DFT results

DFT-r2SCAN run on HfZr2PdNi3Sb4 (Pm) finished: formation energy from the elements = -0.61 eV/atom
PET-OMat-S (machine-learned potential) run on In6Al2Sb3As5 (R3m) finished: formation energy from the elements = -0.19 eV/atom
DFT (LDA) run on SnSb4Te7 (P-3m1) (remark: doubtful: it includes the strain energy of another functional's geometry) finished: formation energy from the elements = -0.12 eV/atom; vs lab value: formation enthalpy = -202.4 kJ/mol, or -0.1748 eV/atom (powder, 298 K, EMF of concentration cells)
DFT-r2SCAN run on Sr2SnI6 (R-3m) (remark: doubtful: it includes the strain energy of another functional's geometry) finished: formation energy from the elements = -1.63 eV/atom
TM run on RbMgLiTe2 (I-4m2) finished: formation energy from the elements = -1.07 eV/atom
DFT (LDA) run on GaAlSe2 (I4/mcm) finished: formation energy from the elements = -0.59 eV/atom
optB88-vdW run on UPtAs2 (P4/nmm) (remark: doubtful: it includes the strain energy of another functional's geometry) finished: formation energy from the elements = -0.60 eV/atom
GAM run on Ni7Cd (Fm-3m) (remark: doubtful: it includes the strain energy of another functional's geometry) finished: formation energy from the elements = 0.14 eV/atom
SevenNet-0 (machine-learned potential) run on SrMg2AgSi (I4mm) finished: formation energy from the elements = -0.28 eV/atom
DFT-PBEsol run on Ni7Si (Fm-3m) finished: formation energy from the elements = -0.24 eV/atom
PBEsol+D3(BJ) run on CuTlTe2 (P-4m2) finished: formation energy from the elements = 0.01 eV/atom; vs lab value: CuTlTe2 (phase not stated): formation enthalpy = -72.6 kJ/mol (298 K, EMF)
DFT-PBEsol run on Cu3AuMg6 (Amm2) finished: formation energy from the elements = -0.17 eV/atom
DFT-r2SCAN run on Cd2STe (R3m) finished: formation energy from the elements = -0.63 eV/atom
SOGGA11 run on YScTl2Se4 (P-1), P-1 order (remark: doubtful: it includes the strain energy of another functional's geometry) finished: formation energy from the elements = -1.33 eV/atom
r2SCAN-L run on zirconium dodecaboride (ZrB12) (Fm-3m) finished: formation energy from the elements = -0.22 eV/atom
PET-OMat-S (machine-learned potential) run on Ti4CuAl (P4/mmm) finished: formation energy from the elements = -0.20 eV/atom
MS0 run on Ta2Mn2FeAl (Cmcm) (remark: doubtful: it includes the strain energy of another functional's geometry) finished: formation energy from the elements = -0.24 eV/atom
DFT-PBEsol run on MgNi5 (P-62m) finished: formation energy from the elements = -0.02 eV/atom
DFT-HSE06 run on CaCoC (P4/nmm) (remark: doubtful: it includes the strain energy of another functional's geometry) finished: formation energy from the elements = 0.15 eV/atom
rMS-RPBEl run on InCoF6 (R-3) (remark: doubtful: it includes the strain energy of another functional's geometry) finished: formation energy from the elements = -1.93 eV/atom
DFT-r2SCAN run on RuCo3Si8 (Cmmm) finished: formation energy from the elements = -0.36 eV/atom
MACE-MPA-0 (machine-learned potential) run on Y3PtAg2 (P4/mmm) finished: formation energy from the elements = -0.64 eV/atom
DFT-HSE06 run on Sc5Co4In (P4/mmm) (remark: doubtful) finished: formation energy from the elements = -0.53 eV/atom
DFT-r2SCAN run on Co7AgCuSn3 (Imm2) finished: formation energy from the elements = 0.17 eV/atom